Simulation summary

According to vdW-DF-C09, Ru₄Rh₂CoNiAl₈ (Cmmm) has a formation energy of -0.74 eV atom⁻¹. At the Stillinger-Weber (force field) level, Zn₃SSeTe (Cm) (uniaxially strained by -2.4% along [010]) shows a volume per atom of 23.6 Å³ per atom. According to PET-OMAD-S (machine-learned potential), Na₃SbS₃ (R3c) has a Hill shear modulus of 16.03 GPa, a modulus of elasticity (Hill average) of 39.94 GPa, a single-crystal elastic constant C11 of 54.43 GPa, a single-crystal elastic constant C12 of 20.64 GPa, a single-crystal elastic constant C13 of 15.55 GPa and a single-crystal elastic constant C33 of 32.79 GPa. At the LDA level, TaAs (I4₁md) (under biaxial strain of -2.25% in the (001) plane, other dimensions fixed) (remark: without LO-TO splitting) shows a highest optical phonon frequency at Γ of 289 cm⁻¹. When unstrained TaAs (non-centrosymmetric body-centred tetragonal, I41md) is measured, the highest zone-centre phonon is 260.9 cm⁻¹ (single crystal, 300 K, polarized Raman scattering). According to GW (G₀W₀@PBE), AlInGa2S6 (R3) (+5.4% shear strain between [0001] and [1-100]) (remark: doubtful: the step to a band edge, which was taken from another method's bands, may not hold here) has a calculated electronic band gap of 1.80 eV. According to MACE-MPA-0+D3(BJ) (machine-learned potential), MnSe (Cmc21) (+2% uniaxial strain along [010], other dimensions held) (remark: doubtful) has an elastic strain energy of 1.887 meV per atom and a stress along the uniaxial loading direction (positive for tension) of 1.197 GPa. According to PBEsol, CdZnAl4O8 (F-43m) has a calculated direct band gap of 3.199 eV. At the PET-OMAD-S (machine-learned potential) level, TaVN2 (P-6m2) (-2% biaxial strain in the (0001) plane) shows a lowest ω_opt(Γ) (< 0 if imaginary) of 222.7 cm⁻¹. At the PBEsol level, Chevrel-phase NaMo₆Se₈ shows a density of states within about 0.4 eV of the Fermi energy of 0.552 states/eV per atom. According to PET-OMAD-S (machine-learned potential), LuAlP2 (P3m1) has a formation energy of -0.66 eV atom⁻¹. According to GFN1-xTB (tight binding), wurtzite GaN (P = 3 GPa) has a volume per atom of 12.6 Å³ per atom. As measured, GaN (P63mc) at ambient pressure has a volume of 11.52 Å³/atom (diffraction). According to PBE+D3(BJ), VTeSe (P3m1) (in the NiTeSe lattice) has a density of states within about 0.2 eV of the Fermi energy of 0.850 states/eV per atom, an average band velocity magnitude at EF of 2.361 10⁵ m/s, a DOS spin polarization near EF of 70.83 % and a largest atomic spin magnetic moment of 1.248 Bohr magnetons.